crystal; symmetry; method; volume [Å³ per atom]; expt.
geikielite (MgTiO3); R-3; PET-OMat-S (machine-learned potential); 11; volume = 10.25 Å³/atom (diffraction)